{"compound": "MnPd8Sn2", "space_group": "Immm", "method": "r²SCAN", "magnetic moment [μ_B/atom]": 0.0}
{"compound": "Cd₃Cs₄F₁₂Na", "space_group": "Im-3m", "method": "r²SCAN", "magnetic moment [μ_B/atom]": 0.1}
{"compound": "Fe₃Ge", "space_group": "Pm-3n", "method": "r²SCAN", "magnetic moment [μ_B/atom]": 2.0, "measured": "Fe3Ge (hexagonal D0_19 (ε), P63/mmc): saturation moment per atom = 1.65 μB (0 K)"}
{"compound": "GeLa₁₂Si₆", "space_group": "Im-3", "method": "r²SCAN", "magnetic moment [μ_B/atom]": 0.0}
{"compound": "K₂MnO₇P₂", "space_group": "P2₁/c", "method": "r2SCAN+U", "magnetic moment [μ_B/atom]": 0.0}
{"compound": "Ga₉LaRh₂", "space_group": "P6/mmm", "method": "r²SCAN", "magnetic moment [μ_B/atom]": 0.0}
{"compound": "CaCuO₇V₂", "space_group": "P2/c", "method": "r2SCAN+U", "magnetic moment [μ_B/atom]": 0.0}
{"compound": "CaTiF5", "space_group": "C2/c", "method": "r2SCAN+U", "magnetic moment [μ_B/atom]": 0.1}
{"compound": "Cu₂TiZn₂", "space_group": "Immm", "method": "r²SCAN", "magnetic moment [μ_B/atom]": 0.0}
{"compound": "Co₂IrNi₃", "space_group": "C2/m", "method": "r²SCAN", "magnetic moment [μ_B/atom]": 1.1}
{"compound": "MgTi2(PO4)3", "space_group": "R-3c", "method": "r2SCAN+U", "magnetic moment [μ_B/atom]": 0.1}
{"compound": "Co₂CuNi₃", "space_group": "P4/mmm", "method": "r²SCAN", "magnetic moment [μ_B/atom]": 0.9}
{"compound": "Cl₆GeMnTl₂", "space_group": "R-3", "method": "r2SCAN+U+rVV10", "magnetic moment [μ_B/atom]": 0.0}
{"compound": "C₁₂H₈MnN₈", "space_group": "P2₁", "method": "r2SCAN+rVV10", "magnetic moment [μ_B/atom]": 0.0}
{"compound": "AgAs₂Ce", "space_group": "P4/nmm", "method": "r²SCAN", "magnetic moment [μ_B/atom]": 0.0, "measured": "AgAs2Ce (orthorhombic ordered variant of HfCuSi2 type, Pbcm): saturation moment per atom = 0.3 μB (single crystal, in a saturating field, 2 K, isothermal magnetisation)"}
{"compound": "Ba₂GaIrO₆", "space_group": "Fm-3m", "method": "r²SCAN", "magnetic moment [μ_B/atom]": 0.2}